UIr2Ge2 (P4/nmm)
functional: HISS
remark: not the ground state
calculated band gap E_g: 0.00 eV

Fe2Al(110) surface (I4_1/amd), 3.8-Å-thick slab
functional: HISS
calculated band gap E_g: 0.00 eV

Pd4NiIn5(110) surface (P4/mmm), 9.1-Å-thick slab
functional: HSE
calculated band gap E_g: 0.00 eV

Ba3Ge4 (Immm), (100) surface, 10.6 Å film
functional: HISS
calculated band gap E_g: 0.00 eV

Li2O (P42/mnm), (101) surface, 10.0 Å film
functional: sX-LDA
calculated band gap E_g: 4.08 eV
expt.: bulk Li2O (Fm-3m): optical gap = 6.6 eV (optical absorption)

cubic BaF2
functional: PBEsol+D3
calculated band gap E_g: 6.86 eV
expt.: band gap = 10.5 eV

ScAlGe(100) surface (P4/nmm), 15.4-Å-thick slab
functional: HSE
calculated band gap E_g: 0.00 eV

LiC2HO2(010) surface (P-1), 9.4-Å-thick slab
functional: GGA-PBEsol
calculated band gap E_g: 2.99 eV

TiFeP (P-62m)
functional: HSE
calculated band gap E_g: 0.00 eV

Sr5Mg, (10-10) film, about 12 Å thick ({11-20} on the underlying hexagonal axes), with Ca for the outermost Sr
functional: r²SCAN
calculated band gap E_g: 0.00 eV

α-VIr(100) surface (Cmmm), 8.6-Å-thick slab
functional: r2SCAN+SOC
calculated band gap E_g: 0.00 eV

Hf2TaNbGe2 (Immm)
functional: HSE
calculated band gap E_g: 0.00 eV

BaMnP2O7 (P-1)
functional: PBEsol+DMFT
calculated band gap E_g: 5.58 eV

Cu2Ge (P4/nmm), (001) surface, 11.9 Å film
functional: HSE
calculated band gap E_g: 0.00 eV

AcFBrI (R3m), sheet, 2 layers
functional: r2SCAN+D3(BJ)+SOC
calculated band gap E_g: 3.70 eV

SnPb4Se5S (C2/m)
functional: r²SCAN
calculated band gap E_g: 0.00 eV

Zr2TiAl3(10-10) surface (P6_3/mmc), 9.3-Å-thick slab
functional: GGA-PBEsol
calculated band gap E_g: 0.00 eV

SiSb2Te4 (R-3m), 2D sheet, layer count 1
functional: HSE
calculated band gap E_g: 0.89 eV

Sn2PtS6 (C2/m)
functional: rVV10
calculated band gap E_g: 0.86 eV

CuAl3(11-20) surface (R-3m), 5.6-Å-thick slab
functional: MS-B86bl
calculated band gap E_g: 0.00 eV

Mg2YAs2 (P-3m1)
functional: HSE
calculated band gap E_g: 0.00 eV

K2PdCdHgCl8 (Cm)
functional: r²SCAN
calculated band gap E_g: 1.90 eV

MgPb2SnSe4 (Cmmm)
functional: r2SCAN-L
calculated band gap E_g: 0.62 eV

Sc3Cu (Immm), (010) surface, 4.8 Å film
functional: vdW-DF2
calculated band gap E_g: 0.00 eV